DD-r2SCANH with spin-orbit coupling gives Na2Ca3I8 in R-3m a calculated E_g of 5.98 eV.
anisotropic Eliashberg theory in PBEsol predicts that Li3Sc3Ge2As in P-62m has a superconducting transition temperature from anisotropic Eliashberg theory of 6.3 K.
derived from HSE06 and from r2SCAN's bands fitted to HSE06's (with spin-orbit coupling) predicts that monoclinic sodium antimony disulfide in C2/c, no. 15 (temperature: 300, bands: hse06, carriers: holes, doping: 19) has a bandgap calculated with spin–orbit coupling (SOC) of 1.51 eV. When it is measured, the band gap is 1.73 eV (monoclinic, powder, 300 K, UV-Vis diffuse reflectance).
hybrid DFT (HSE06) predicts that AgI2 in R-3m, no. 166 has a calculated E_g of 1.06 eV.
hybrid DFT (HSE06) gives K4BaBi2 in R3m a calculated minimum direct band gap of 0.89 eV.
DFT (r2SCAN) gives Li8PtSr in R-3, no. 148 a calculated density of 2.33 g/cm3, a crystal binding energy relative to isolated atoms of 2.12 eV/atom and a density of states at the Fermi energy of 0.466 per eV per atom.
DFT (r2SCAN) predicts that lithium cyanamide (Li2CN2) in R-3m, no. 166 has a high-frequency relative permittivity of 2.81, a wavenumber of the lowest optical phonon at the Γ point of 197 cm-1 and a frequency of the highest optical mode at the Γ point (LO–TO splitting included) of 2226 cm-1.
DFT (r2SCAN) gives SSb2Tl2 in P31m, no. 157 a high-frequency relative permittivity of 14.87.